DFT results

We ran r2SCAN meta-GGA on TbIrSi in Pnma and found that its mean Bader basin volume (Tb) is 15.7 Å³, its mean Bader basin volume (Ir) is 23.5 Å³ and its mean Bader basin volume (Si) is 14.7 Å³.
When LiZn2GaSe4 in I-42m is calculated with r2SCAN meta-GGA, the elastic constant (C11) is 72.9 GPa, the elastic constant (C12) is 39.3 GPa, the elastic constant (C13) is 43.2 GPa, the elastic constant (C33) is 74.1 GPa, the elastic constant (C44) is 35.2 GPa and the elastic constant (C66) is 32.2 GPa.
We ran r2SCAN+rVV10 on Y6As5 in C2/m and found that its states at the Fermi level per eV per atom of its element (Y 4d) is 0.39, its states at the Fermi level per eV per atom of its element (As 4s) is 0.001 and its states at the Fermi level per eV per atom of its element (As 4p) is 0.041.
We ran r2SCAN+rVV10 on Tl3P11 in Cm and found that its nearest neighbours (P–P) is 2.16 Å and its nearest neighbours (Tl–P) is 2.82 Å.
We ran r2SCAN+rVV10 on Cs2LaPuSe4 in P2/m and found that its energy above hull is 4 meV/atom, its cohesive energy is 4.50 eV/atom, its density is 5.76 g/cm³ and its formation energy with spin-orbit coupling is -1.949 eV/atom.
When SrNi2Al5 in Immm is calculated with r2SCAN meta-GGA, the permittivity at 633 nm (ε1) is 0.23 and the permittivity at 633 nm (ε2) is 16.
When K5AgBi2 in R-3m is calculated with r2SCAN+rVV10, the formation energy is -0.5 eV/atom.
We ran r2SCAN+rVV10 on Cs3NdTm2Se6 in C2/m and found that its electrons per atom (filled shells, Cs 5p) is 6.0, its band centre from the valence band top (filled shells, Cs 5p) is -8.32 eV, its electrons per atom (filled shells, Nd 5d) is 1.8, its electrons per atom (filled shells, Tm 5d) is 1.8, its electrons per atom (filled shells, Se 4p) is 4.9 and its band centre from the valence band top (filled shells, Se 4p) is -1.49 eV.
When C3H8N2O6Zn in P2_12_12_1 is calculated with r2SCAN with spin–orbit coupling, the valence spin splitting is 1 meV and the conduction spin splitting is 0.00 meV.
When Nb2V5W4 in P-1 is calculated with r2SCAN meta-GGA (remark: metallic, and in good metals electrons carry most of the heat), the bulk over shear modulus is 3.47, the longitudinal sound speed is 5.19 km/s, the transverse sound speed is 2.37 km/s, the mean sound speed is 2.67 km/s, the Debye temperature is 321 K and the minimum lattice thermal conductivity is 0.90 W/(m K).
We ran r2SCAN meta-GGA on CoAlCr4S8 in F-43m and found that its net magnetic moment is 0.0 μB/atom.
We ran r2SCAN meta-GGA on InRuO4 in P2/c and found that its net magnetic moment is 0.0 μB/atom.
We ran r2SCAN meta-GGA on Li2Mg2IrAuIn2 in P-4m2 and found that its interband ε2 (0.5 eV) is 71, its interband ε2 (0.75 eV) is 44, its interband ε2 (1 eV) is 21, its interband ε2 (1.25 eV) is 14, its interband ε2 (1.5 eV) is 8.1 and its interband ε2 (2 eV) is 4.5.
When BaPt4Si12 in Im-3 is calculated with r2SCAN meta-GGA, the permittivity at 633 nm (ε1) is -2.2 and the permittivity at 633 nm (ε2) is 10.
When NaMnMoF6 in P-31c is calculated with r2SCAN+U, the mean electron effective mass is 0.58 m_e.
We ran r2SCAN meta-GGA on Sn-119 Mossbauer data on Ni3Sn2V(PO4)6 in R3 and found that its mean isomer shift against CaSnO3 or SnO2 is 0.02 mm/s.
When Sr3Ir2Ge4 in C2/m is calculated with r2SCAN meta-GGA, the volume is 24 Å³/atom.
We ran r2SCAN meta-GGA on CaY2Pd3 in P4/mmm and found that its plasma frequency is 5.53 eV, its rms Fermi velocity is 7.01 ×10⁵ m/s, its resistivity times mean free path is 12.0 ×10⁻¹⁶ Ω m², its lowest plasma frequency is 5.52 eV, its highest plasma frequency is 5.54 eV and its resistivity times mean free path along best axis is 11.7 ×10⁻¹⁶ Ω m².
We ran r2SCAN+rVV10 on Y4SnPSe2 in P2/m and found that its colour CIELAB (L*) is 63, its colour CIELAB (a*) is 2, its colour CIELAB (b*) is -2 and its colour CIELAB (C*) is 2.
We ran r2SCAN+U shifted to the HSE06 gap on Ba2CmWO6 in C2/m and found that its refractive index at long wavelengths is 2.25, its electronic permittivity is 5.08, its refractive index at 589 nm is 2.41, its birefringence at long wavelengths is 0.049, its birefringence at 589 nm is 0.099 and its onset of direct absorption at 1 per μm is 2.31 eV.
When Ba2Rh4Sn3Bi in P-4m2 is calculated with r2SCAN meta-GGA, the mean Bader charge (Ba) is 1.28 e, the mean Bader charge (Rh) is -0.83 e, the mean Bader charge (Sn) is 0.24 e and the mean Bader charge (Bi) is 0.07 e.
When SrMnNb2N4 in Cmcm is calculated with r2SCAN meta-GGA, the states at the Fermi level per eV per atom of its element (Sr 4d) is 0.013, the states at the Fermi level per eV per atom of its element (Mn 3d) is 0.12, the states at the Fermi level per eV per atom of its element (Nb 4d) is 0.22 and the states at the Fermi level per eV per atom of its element (N 2p) is 0.037.
When WTe2 in C2/m is calculated with HSE06 hybrid DFT, the computed band gap is 0.0 eV. As measured, WTe2 (6-layer polytype, Pmn21) has a band gap of 0.03 eV (film, doped, 2 layers, 10 K, ARPES).
When C3H11N11O3 in P-1 is calculated with r2SCAN+rVV10, the mean Bader charge (C) is 1.24 e, the mean Bader charge (H) is 0.36 e, the mean Bader charge (O) is -0.60 e and the mean Bader charge (N) is -0.53 e.
When ordered Na0.75Li0.25Br in Cmmm is calculated with r2SCAN+rVV10, the mean electron effective mass is 0.34 m_e.
When FrLuSe2 in R-3m is calculated with r2SCAN+rVV10, the mean Bader basin volume (Fr) is 38.9 Å³, the mean Bader basin volume (Lu) is 14.9 Å³ and the mean Bader basin volume (Se) is 35.9 Å³.
We ran r2SCAN meta-GGA on Ni8Pt2Sn in C2/m and found that its magnetisation is 0.42 T and its spin polarisation at Fermi level is -65 %.
We ran r2SCAN meta-GGA on BaIr4Ge6 in Fmm2 and found that its resistivity times mean free path along worst axis is 223 ×10⁻¹⁶ Ω m².
When ordered CuSn0.5Ge0.5As2 in I-4 is calculated with r2SCAN meta-GGA, the permittivity at 633 nm (ε1) is 2.8 and the permittivity at 633 nm (ε2) is 7.0.
We ran r2SCAN+rVV10 on KCuPuSeS2 in P2_1/m and found that its electrons per atom (filled shells, K 3p) is 6.0, its band centre from the Fermi level (filled shells, K 3p) is -13.86 eV, its electrons per atom (filled shells, Cu 3d) is 9.7, its band centre from the Fermi level (filled shells, Cu 3d) is -2.27 eV, its electrons per atom (filled shells, Pu 6d) is 2.4 and its electrons per atom (filled shells, Pu 5f) is 5.1.
We ran r2SCAN+rVV10 on Y8SiTe3Se3 in R-3m and found that its states at the Fermi level is 0.46 per eV per atom.
We ran r2SCAN meta-GGA on HfFeGe in Pnma and found that its resistivity times mean free path along worst axis is 50.3 ×10⁻¹⁶ Ω m² and its spin polarisation of current is -9 %.